Simulation summary

Cd3CrO6 in #2 by r2SCAN+rVV10 -> shear modulus μ 25 GPa, modulus of elasticity 70 GPa
FeSb4 in #12, non-spin-polarized by DFT (r2SCAN) -> shear modulus μ 51.5 GPa, modulus of elasticity 127 GPa
inverse Heusler AlCo2Fe in #216 by DFT (r2SCAN) -> shear modulus μ 48 GPa, modulus of elasticity 130 GPa
Ba2In2Sb3 in #12 by DFT (r2SCAN) -> shear modulus μ 13 GPa, modulus of elasticity 34 GPa
MgAl2SiN4 in I-42m by DFT (r2SCAN) -> shear modulus μ 120 GPa, modulus of elasticity 301 GPa
CuInMg2Se4 in #8 by r2SCAN+rVV10 -> shear modulus μ 18 GPa, modulus of elasticity 49 GPa
Fe4MnO8Zn in #216 by r2SCAN+U -> shear modulus μ 70 GPa, modulus of elasticity 185 GPa
Al3CuY2 in #166 by DFT (r2SCAN) -> shear modulus μ 58 GPa, modulus of elasticity 142 GPa
Co4Ga3Ge in #229 by DFT (r2SCAN) -> shear modulus μ 85 GPa, modulus of elasticity 221 GPa
Ti2V in I4/mmm by DFT (PBEsol) -> shear modulus μ 28 GPa, modulus of elasticity 79 GPa
BiOSc2 in #129 by r2SCAN+rVV10 -> shear modulus μ 40 GPa, modulus of elasticity 106 GPa
AlCHf2 MAX phase in #194 by DFT (r2SCAN) -> shear modulus μ 114 GPa, modulus of elasticity 271 GPa
CdMgTe4Zn2 in #121 by DFT (r2SCAN) -> shear modulus μ 18 GPa, modulus of elasticity 48 GPa
CuMoTi2 in #225 by DFT (r2SCAN) -> shear modulus μ 66 GPa, modulus of elasticity 175 GPa
C2HfTa in #141 by DFT (r2SCAN) -> shear modulus μ 220 GPa, modulus of elasticity 528 GPa; vs experimental value: C2HfTa (alloy, Fm-3m): Young's modulus = 559.3 GPa
AsCuLi2 in #194 by DFT (r2SCAN) -> shear modulus μ 42 GPa, modulus of elasticity 100 GPa
Ga2Hg5S8 in #119 by r2SCAN+rVV10 -> shear modulus μ 17 GPa, modulus of elasticity 47 GPa
CuIn5Te8 in #81 by r2SCAN+rVV10 -> shear modulus μ 16 GPa, modulus of elasticity 42 GPa
Tc2TiW in #225 by DFT (r2SCAN) -> shear modulus μ 141 GPa, modulus of elasticity 361 GPa
ClInTe in #14 by r2SCAN+rVV10 -> shear modulus μ 11 GPa, modulus of elasticity 27 GPa
CaO3Se in #148 by DFT (r2SCAN) -> shear modulus μ 18 GPa, modulus of elasticity 47 GPa
AgInMg2Se4 in #31 by r2SCAN+rVV10 -> shear modulus μ 14 GPa, modulus of elasticity 39 GPa
Ag3Cd2K in #63 by DFT (r2SCAN) -> shear modulus μ 16 GPa, modulus of elasticity 42 GPa
CuNd3Si3 in #44 by DFT (PBEsol) -> shear modulus μ 46 GPa, modulus of elasticity 117 GPa